Calculated properties

silicon(IV) sulfide (P3221, trigonal) | DFT-r2SCAN | density 2.354 g/cm³ | mean distance to the nearest neighbour 2.140 Å | lattice constant a 5.755 Å | lattice constant c 6.804 Å | mean distance from the S site to its 2 nearest neighbours 2.142 Å; vs lab value: SiS2 (orthorhombic, Ibam): density 2.02 g/cm³
ScSF (P4/nmm, tetragonal), on the lattice of YSF | DFT-HSE06 | computed band gap 1.93 eV
Na2TiTeO6 (R3, rhombohedral) | MACE-MPA-0 (machine-learned potential) | volume 12.9 Å³/atom
Mg3ZrIr4 (P4/mmm, tetragonal) | DFT-r2SCAN | density 12.52 g/cm³ | mean distance to the nearest neighbour 2.710 Å | lattice constant a 4.438 Å | lattice constant c 6.284 Å | mean distance from the Zr site to its 8 nearest neighbours 2.738 Å
BiGaF6 (R-3, rhombohedral) | DFT-r2SCAN | volume 14.5 Å³/atom
NaCaCdSb (F-43m, cubic) | DFT-PBEsol | energy of formation -0.50 eV/atom
ordered AlP0.2As0.2Sb0.6 (Imm2, orthorhombic) | r²SCAN+D3(BJ) | energy of formation -0.36 eV/atom
B2PSb (R3m), at 12 GPa | PET-OMAD-S (machine-learned potential) | mean lattice thermal conductivity at 300 K 152.5 W/(m K) | lattice thermal conductivity across the c axis at 300 K 170.1 W/(m K) | lattice thermal conductivity along the c axis at 300 K 117.2 W/(m K) | mean lattice thermal conductivity at 300 K with a single isotope of each element 175.8 W/(m K)
Ru4NiRh3P4 (P-43m) | DFT-PBEsol | shear modulus (Hill average) 78.32 GPa | Young's modulus (Hill average) 213.2 GPa | elastic constant C11 481.5 GPa | elastic constant C12 143.7 GPa | elastic constant C44 44.11 GPa | Poisson's ratio (Hill average) 0.361
Nb6Cu3Ag (Amm2), -2.25% biaxial strain in the (010) plane, other dimensions held | DFT-r2SCAN | computed band gap 0.00 eV
iron disilicide (P42/mnm, tetragonal) | evGW0@r²SCAN | computed band gap 1.00 eV; vs lab value: FeSi2 (β, Cmce): band gap 0.86 eV (quasidirect)
Al4N3P (Pm) | DFT-PBEsol (remark: without LO-TO splitting) | top optical phonon 710 cm-1
As4Te3 (R-3m, rhombohedral), at 1.5 GPa | r²SCAN+D3(BJ) | lattice constant a 3.966 Å | lattice constant c 38.18 Å | density 6.538 g/cm³ | mean distance to the nearest neighbour 2.761 Å | mean distance from the Te site to its first shell of neighbours 2.873 Å
CdPb3SSeTe2 (Cm, monoclinic) | PET-MAD-S 1.6 (machine-learned potential) | bulk modulus 29 GPa
ordered CuHgGaTe0.5S2.5 (P1, triclinic) | PET-OMAD-S (machine-learned potential) | bulk modulus 65 GPa
Hf2SnS2Se4 (P3m1, trigonal), +2% uniaxial strain along [11-20] | DFT (LDA) | computed band gap 0.17 eV
Ca5Au2O8 (I4/mmm, tetragonal) | DFT-PBEsol | hole mass (harmonic mean over directions) 1.511 m_e | elastic constant C11 164.8 GPa | elastic constant C12 168.2 GPa | elastic constant C13 26.92 GPa | elastic constant C33 230.9 GPa
Mg3Zn2Se5 (R-3m) | MACE-MPA-0 (machine-learned potential) | elastic constant C44 30.96 GPa | Poisson's ratio (Hill average) 0.285 | longitudinal speed of sound in a polycrystal 4.720 km/s | transverse speed of sound in a polycrystal 2.588 km/s | elastic Debye temperature 315.4 K
2H-tungsten disulphide, at 4 GPa | r²SCAN+D3(BJ) (remark: without LO-TO splitting) | top optical phonon 456 cm-1; vs lab value: WS2 (P63/mmc) at ambient pressure: highest zone-centre phonon 438.3 cm⁻¹ (powder, 300 K, infrared reflectance)
Pb2CdSSe2 (Imm2, orthorhombic) | DFT-PBEsol | volume 25.4 Å³/atom
zinc indate (Imma, orthorhombic) | DFT-PBEsol | energy of formation -1.53 eV/atom
Heusler MnPd2Ge | MACE-MPA-0 (machine-learned potential) | energy of formation -0.35 eV/atom
Y6Al2N (Fm-3m) | DFT-PBEsol | Poisson's ratio (Hill average) 0.220 | longitudinal speed of sound in a polycrystal 5.223 km/s | transverse speed of sound in a polycrystal 3.129 km/s | elastic Debye temperature 358.6 K
Hf3NbCN2 (I4mm, tetragonal) | MACE-MPA-0 (machine-learned potential) | energy of formation -1.22 eV/atom